Calculated properties

Ge2Si5 (R3m), B substituting for Si (site 4 of 10), 1 in 30 by DFT-PBEsol (remark: doubtful) => substitution energy 0.74 eV
monoclinic KO3Cl(010) surface, 11.2-Å-thick slab by PBE+D3 => VBM depth below vacuum 6.77 eV
ordered Sc0.5In0.5N (P4/mmm, tetragonal) by DFT-PBE => calculated band-gap energy 0.65 eV
HfZrBr8 (P2) by PET-OMAD-S+D3(BJ) (machine-learned potential) => mean atomic volume 29.4 Å³/atom
calcite-type FeBO3, Si on the B site, with 25% silicon by DFT-r2SCAN (remark: not the ground state; doubtful: two programs disagree under PBEsol) => density of states N(E) averaged over approximately E_F ± 0.4 eV 0.444 states/eV per atom, spin polarisation in the vicinity of the Fermi level -100 %
SiGe2N4 (I-42d), neutral N interstitial, 28-atom cell by DFT (LDA) => net spin magnetization integrated over the cell 1 μB, largest local magnetic moment (spin contribution) 0.417 μB
TiNbB4 (P-3m1), neutral B vacancy, 54-atom cell by DFT (LDA) => density of states N(E) averaged over approximately E_F ± 0.4 eV 0.228 states/eV per atom
phenacite-type Ge3N4(0001) surface, 6.2-Å-thick slab by HSE06@PBE => calculated band-gap energy 2.18 eV
IrWO5 (Pm) by DFT (LDA) => density of states N(E) averaged over approximately E_F ± 0.4 eV 0.257 states/eV per atom
B6P (R-3m, rhombohedral), neutral vacant B site (next to 5 B and 1 P), phosphorus-rich, 28 atoms/cell by DFT-PBE (remark: doubtful: it includes the strain energy of another functional's geometry) => formation energy 4.55 eV
Cu3PTe4 (I-42m, tetragonal), Hg on the Cu site (site 1 of 2), substituted fraction x = 1/12 by SevenNet-0 (machine-learned potential) (remark: doubtful: it relaxed to a cell whose proportions differ from the given one's by over 8%) => substitution energy 0.07 eV
C, substitutional N in a sheet, substituted fraction x = 1/32 by PET-OMat-S+D3(BJ) (machine-learned potential) => substitution energy 0.19 eV
InGaTe2, neutral In vacancy in a sheet, 36-atom cell by DFT-PBEsol => thickness t measured between outermost atomic centres 5.349 Å, average outward relaxation of the first-neighbor shell around the defect -0.285 Å, maximum host-atom displacement 0.510 Å
InTe (P63/mmc, hexagonal), 2D sheet, N = 2 layers by PET-OMat-S+D3(BJ) (machine-learned potential) => cleaving energy 0.31 J m-2
ordered SnS1.75Se0.25 (Pm, monoclinic), As on the S site (site 7 of 7), substituted fraction x = 1/14 by PBE+D3(BJ) => lattice constant a 6.393 Å, unit cell dimension b 3.691 Å, lattice constant c 11.69 Å, average of the 3 shortest interatomic distances from the doping site 2.741 Å, relative change in volume per atom -0.074 %
Zr2CN (P4/mmm), neutral C interstitial, 32-atom cell, from the pure elements by DFT-PBEsol => formation energy 4.34 eV
GeBi2Te4 (R3m), sheet, 1 layer by MS2 (remark: doubtful) => electron affinity (EA) 4.26 eV
CaKCO3F, (11-20) slab, thickness t ≈ 8 Å by r²SCAN+rVV10 => electron affinity (EA) 1.51 eV
NbTaTl6Se8 (P-43m, cubic) by DFT-PBEsol => crystallographic density D_x 7.471 g/cm3, mean distance to the closest neighbouring atom 2.693 Å, lattice constant a 7.796 Å, mean nearest-neighbour (NN) distance of niobium for a coordination number of 4 2.399 Å, mean nearest-neighbour (NN) distance of tantalum for a coordination number of 4 2.396 Å
Ge2N2O (Cmc21, orthorhombic) by DFT-PBE => lattice constant a 9.436 Å, unit cell dimension b 5.843 Å, lattice constant c 5.182 Å, crystallographic density D_x 4.400 g/cm3, mean distance to the closest neighbouring atom 1.806 Å, shortest interatomic contact 1.782 Å; vs observed: a = 9.312, b = 5.755, c = 5.105 Å (time-of-flight neutron diffraction, on the paper's own axes)
Ga2Ag2Se3S (C2, monoclinic) by DFT-PBEsol => mean atomic volume 23.5 Å³/atom
WTaS2Se2 (P3m1, trigonal), neutral S interstitial, calculated in a cell of 24 atoms by rVV10 => density of states N(E) averaged over approximately E_F ± 0.4 eV 0.317 states/eV per atom
RbCl(110) surface (Pm-3m, cubic), 11.0-Å-thick slab by DFT-PBEsol => electron affinity (EA) 1.18 eV; vs observed: RbCl (Fm-3m): electron affinity = 0.5 eV (film, photoelectric yield with synchrotron radiation)
Pb3STe2 (I4/mmm, tetragonal) by MACE-MPA-0 (machine-learned potential) => compression modulus 38 GPa
villiaumite (NaF), (001) surface plane, 13.9-Å-thick slab by DFT-PBEsol => mean distance to the closest neighbouring atom 2.312 Å, distance between the top and bottom atomic planes of the slab 11.60 Å, shortest interatomic contact 2.302 Å
Si3C (R3m), (11-20) surface, 9.9 Å film by DFT (LDA) => density of states N(E) averaged over approximately E_F ± 0.2 eV 0.306 states/eV per atom
ZrS2, neutral vacant S site in a sheet, calculated in a cell of 36 atoms by DFT (LDA) (remark: doubtful) => net spin magnetization integrated over the cell 0.168 μB, largest local magnetic moment (spin contribution) 0.009 μB
NiAl2 (P21/m), (010) surface, 5.6 Å film by EAM (force field) => surface formation energy 1.43 J m-2
ordered TiGe0.5Si1.5 (C222, orthorhombic), neutral Ge-on-Si antisite defect (next to 3 Ge, 6 Si and 5 Ti), vs. pure elements, 24 atoms/cell by MACE-MPA-0 (machine-learned potential) => formation energy 0.27 eV
ordered Ga0.2Al0.8As(100) surface (I-4, tetragonal), 4.5-Å-thick slab by PBE+D3 => VBM depth below vacuum 4.63 eV
PdFe (R-3m, rhombohedral), Co on the Fe site, substituted fraction x = 1/16 by DFT-PBE => density of states N(E) averaged over approximately E_F ± 0.4 eV 0.959 states/eV per atom, spin polarisation in the vicinity of the Fermi level -66.41 %, net spin magnetization integrated over the cell 50.67 μB, largest local magnetic moment (spin contribution) 2.990 μB
ScBe5 (P6/mmm, hexagonal) by DFT-r2SCAN => lattice constant a 4.538 Å, lattice constant c 3.513 Å; vs observed: a = 4.55, c = 3.5 Å (CaCu5 type)